Calculated properties

Crystal; Space group; System; Theory; Result; lab value
potassium copper sulfide KCu₄S₃; P4/mmm; (101) face; GGA-PBE; surface formation energy 0.23 J m-2; -
zinc oxide; P4/nmm; -; r2SCAN+rVV10; volume per atom 11.0 Å³/atom; ZnO (P63mc): volume = 11.90 Å³/atom (293 K, diffraction)
Li–O in Al3Ga33N36; -; -; VASP (PBE+U); "energy of the defect level above the VB edge 0.9980 eV; nonradiative hole capture barrier 0.110 eV; log10(c_p) -5.88 cm³/s; temperature of the DLTS peak 419 K"; -
intermetallic Tb₃Ni₄Cd₂; Immm; -; r²SCAN; "theoretical density 8.99 g/cm^3; energy above the lowest-energy combination of other phases 20 meV/atom; DOS at the Fermi level 0.73 per eV per atom"; -
WSe2, doped with 10^19.3 cm⁻³ Ta, grown at 950 °C with anion share 0.6; -; -; our DFT code (r2SCAN); "log₁₀ of the hole density in cm⁻³ 18.86; acceptor ionization energy E_A 0.0911 eV; log10 of the solubility limit in cm⁻³ 20.92; chemical potential excess over saturation -0.858 eV"; -
lithium calcium oxide Li₂CaO₂; P-3m1; -; BEEF-vdW; theoretical density 2.63 g/cm^3; -
Si: silicon with 1 Ni, 1 P and 2 H added, and 2 Si removed, structure 2a4aca; -; -; our DFT code (PBEsol); relative energy (starting structure = 0) -0.39 eV; -
As1 F1 Ge3 Zn1; Imma; -; r²SCAN; volume per atom 20.5 Å³/atom; -
yttrium aluminum fluoride YAlF₆; R-3m; -; r²SCAN; enthalpy of formation -3.82 eV atom⁻¹; -
lithium calcium hydride LiCaH₃; Pm-3m; -; r²SCAN; enthalpy of formation -0.56 eV atom⁻¹; -
intermetallic LaPdBi; P6₃/mmc; -; r2SCAN+rVV10; enthalpy of formation -1.03 eV atom⁻¹; -
Al3 Ga2 Ge3 Te4; Pmn2₁; -; optB86b-vdW; calculated VBM–CBM gap 0.00 eV; -